Simulation summary

pyrite-type HAlO2, +2.4% uniaxial strain along [001], other dimensions held by SCAN => mean electron effective mass 0.37 electron masses
HfTa2N3 in P2/m by PET-OMat-S (machine-learned potential) => volume 11.1 Å³ per atom
Mg1 Nb1 O6 Ta1 in P-42_1m, -0.8% uniaxial strain along [001] by PBEsol => volume 11.3 Å³ per atom
La1 N8 O6 Si6 Y3 in Cm by MACE-MPA-0 (machine-learned potential) => volume 12.3 Å³ per atom
C1 Ga2 S1 in P3m1 by PBE+D3 => theoretical smallest direct gap 0.998 eV
Mg1 Ni2 O4 in Fd-3m, spins ferromagnetic by PBEsol => lattice constant a 8.188 Å, density 4.977 g/cm³, mean distance to the nearest neighbour 1.944 Å
Co3 Cu2 Ni3 in P-4m2 by r²SCAN => net magnetic moment 0.93 μB per atom
ordered Co2Ge0.5Si0.5 in P-6m2 by AM05 => density of states within about 0.2 eV of the Fermi level 1.067 states/eV per atom
Bi3 Se1 Te2 in P3m1, +0.5% biaxial strain in the (0001) plane by PBE+D3(BJ) => lattice constant a 4.383 Å, lattice constant c 23.20 Å, density 8.270 g/cm³, mean distance to the nearest neighbour 3.041 Å, shortest distance from Se to its first shell of neighbours 2.916 Å, longest distance from Se to its first shell of neighbours 2.932 Å
ordered Ta0.5Nb0.5As0.5P0.5 in Imm2, +1.5% biaxial strain in the (001) plane, other dimensions held by PBE => mean Fermi velocity 3.367 10⁵ m/s, energy relative to the unstrained cell 10.01 meV/atom, mean in-plane stress, positive in tension 6.378 GPa
ordered Hf0.25Zr0.5Ti0.25Si2 in Cm by r2SCAN+rVV10 => density of states within about 0.4 eV of the Fermi level 0.236 states/eV per atom
Mg2Si in Fm-3m by GW (G0W0@PBE) => theoretical smallest direct gap 2.460 eV [experiment: smallest direct gap 2.17 eV (roughly, at 77 K, by reflectivity)]